First-principles data

r2SCAN+rVV10 run on bronze-phase TiO2, (001) slab finished: semi-local DFT ionization potential (IP) = 7.51 eV, electron affinity χ from a semilocal functional = 4.29 eV; vs expt.: TiO2 (P42/mnm): ionisation energy = 7.36 eV (single crystal, (001) face, photoelectron spectroscopy); TiO2 (phase not stated): electron affinity = 4 eV
r2SCAN run on fcc Au, (331) slab finished: workfunction = 5.0 eV; vs expt.: Au (fcc, Fm-3m): work function = 5.22 eV (293 K, photoelectric)
r2SCAN+rVV10 run on rubidium iodide RbI4 [P2_1/c], without spin polarization finished: V/N = 47 Å3/atom
spin-polarised PBEsol run on strained Ir/Co2/Os1/Ag2 heterostructure (ε = +0.5%) finished: φ = 4.76 eV, work of separation of the capping layer = 6.26 J/m²
PBE run on CaC2-type LuC2 finished: formation energy = -0.1 eV/atom; vs expt.: formation enthalpy = -117 kJ/mol, or -0.404 eV/atom (298 K)
PBE run on H2N–Si–Si–H surface dimer finished: destabilization energy from strain and crowding = 0.06 eV per dimer
r2SCAN+D4 run on AuOF [P2_12_12_1] finished: calculated band gap = 1.3 eV
r2SCAN+rVV10 run on K2MgTe2 [Ibam] finished: mass per unit volume = 3.22 g/cm3, formation energy with respect to competing phases = -24 meV/atom, E_coh = 2.97 eV/atom
r2SCAN+rVV10 run on cadmium tin telluride CdSn2Te4 [R-3m] finished: magnetic moment = 0.0 Bohr magnetons per atom
PBE run on niobium boride Nb3B2 [P4/mbm] finished: mass per unit volume = 7.82 g/cm3, formation energy with respect to competing phases = -20 meV/atom, E_coh = 7.35 eV/atom, total DOS at the Fermi energy = 0.29 per eV per atom; vs expt.: density = 8 g/cm³ (X-ray)
r2SCAN+rVV10 run on Ba2GeS4 [P21/m] finished: mass per unit volume = 4.13 g/cm3, formation energy with respect to competing phases = -32 meV/atom, E_coh = 4.71 eV/atom; vs expt.: Ba2GeS4 (orthorhombic, Pnma): density = 4.185 g/cm³ (calculated from X-ray cell)
PBE run on L10 PtZn, (102) slab finished: γ_surf = 1.4 J/m²